{"compound": "ZnGa2SnO6", "space_group": "R3", "system": "+1% uniaxial strain along [11-20]", "method": "DFT-HSE06", "lattice constant a [Å]": 5.134, "c lattice constant [Å]": 13.73, "theoretical density [g cm⁻³]": 6.623, "mean NN distance [Å]": 1.952, "shortest bond length from Zn to its first coordination sphere [Å]": 2.026, "first-shell Zn bond distance (max.) [Å]": 2.278}
{"compound": "Sr3GeO", "space_group": "Pnma", "system": "at 2 GPa", "method": "DFT-r2SCAN", "lattice constant a [Å]": 7.064, "length of lattice vector b [Å]": 10.00, "c lattice constant [Å]": 7.064, "theoretical density [g cm⁻³]": 4.678, "mean NN distance [Å]": 2.656, "shortest bond length from Ge to its first coordination sphere [Å]": 3.153, "measured": "Sr3GeO (Pnma): a = 7.15, b = 10.1, c = 7.13 Å (X-ray diffraction, on the paper's own axes)"}